Computed values

Ga3AlAs3Sb (R3m) | r2SCAN | volume: 24.3 Å³/atom
Bi2S3 (R-3c) | AM05 | volume: 27.5 Å³/atom; vs experiment: Bi2S3 (Pnma): volume = 25.36 Å³/atom (diffraction)
WNbC (P-3m1, trigonal) | r2SCAN | volume: 13.2 Å³/atom
Ta8Au (I4/mmm, tetragonal) | PET-OMat-S (machine-learned potential) | volume: 18.2 Å³/atom
GaAlB2As4 (Amm2, orthorhombic) | MACE-MPA-0+D3(BJ) (machine-learned potential) | volume: 17.9 Å³/atom
MnGaGe (P4/nmm, tetragonal), -1.6% axial strain in the [100] direction | HSE06 (remark: doubtful) | volume: 17.1 Å³/atom
ZrTaAu (P4/nmm, tetragonal) | EAM (force field) (remark: doubtful: it relaxed to a cell whose proportions differ from the given one's by over 8%) | volume: 19.9 Å³/atom
NbNiPt2 (Pmmn, orthorhombic) | optB86b-vdW | volume: 14.7 Å³/atom
A15 Nb3In, ε_biax = -0.5% in the (110) plane | PET-OMAD-S (machine-learned potential) | volume: 18.2 Å³/atom; vs experiment: unstrained Nb3In (Pm-3n): volume = 18.64 Å³/atom (diffraction)
Ga4AlAs2Sb3 (Cm) | MACE-MPA-0+D3(BJ) (machine-learned potential) | volume: 26.2 Å³/atom
ZnHg3S2Se2 (C2) | Stillinger-Weber (force field) | volume: 25.2 Å³/atom
ReSeTe (Pm, monoclinic) | HSE06+D3(BJ) | volume: 21.2 Å³/atom
Sb2Ge2O7 (C2/m), at 12 GPa | r2SCAN | volume: 11.5 Å³/atom
Ta2NiAl3 (P6_3/mmc, hexagonal) | rev-vdW-DF2 | volume: 14.7 Å³/atom
BiAsTe2S (P2/m, monoclinic) | LDA | volume: 27.6 Å³/atom
ordered Ge0.5Si0.5C (R3m, rhombohedral), at a pressure of 20 GPa | r2SCAN | volume: 10.6 Å³/atom
ordered Mg0.75Zn0.25Se (R-3m, rhombohedral) | mBEEF | volume: 20.0 Å³/atom
Cu2Al2Se3S (C2, monoclinic) | HSE06 | volume: 21.1 Å³/atom
SrMg2O3 (Immm, orthorhombic) | r2SCAN | volume: 12.2 Å³/atom
Rh2CuAl9 (P-3m1, trigonal) | HSE06 | volume: 14.6 Å³/atom
CuF3 (C2/m), -0.8% biaxial strain in the (001) plane | r2SCAN+D3(BJ) | volume: 11.9 Å³/atom
TaPdGeSi (Pmn2_1, orthorhombic) | HSE12 | volume: 15.9 Å³/atom
Pd8TeS (P-4), -1.6% biaxial strain in the (001) plane | PBEsol | volume: 15.4 Å³/atom
NbCu3 (I4/mmm, tetragonal) | r2SCAN | volume: 13.1 Å³/atom
ordered Sn0.875Si0.125 (R3m, rhombohedral) | r2SCAN+SOC | volume: 33.2 Å³/atom
Al3N2As (I-4m2, tetragonal) | PET-MAD-S 1.6 (machine-learned potential) | volume: 13.7 Å³/atom
ordered Ga0.75Al0.25P (P-4m2, tetragonal) | r2SCAN | volume: 20.3 Å³/atom
Sr4PbTeSe4 (I4/m) | PET-OMAD-S (machine-learned potential) | volume: 30.8 Å³/atom
MnPt5 (Cmmm, orthorhombic), ε_biax = -2% in the (010) plane | HSE06 | volume: 14.9 Å³/atom
MgAl2O4 spinel (Fd-3m), +0.8% uniaxial strain along [110] | PET-MAD-S 1.6 (machine-learned potential) | volume: 9.4 Å³/atom; vs experiment: unstrained MgAl2O4 (Fd-3m): volume = 9.42 Å³/atom (diffraction)
Nb2CuCS2 (P3m1, trigonal), at a pressure of 5 GPa | r2SCAN | volume: 14.3 Å³/atom
LaMn2Ge2N (Cmmm, orthorhombic), ε_biax = -2% in the (001) plane | HSE03 | volume: 16.5 Å³/atom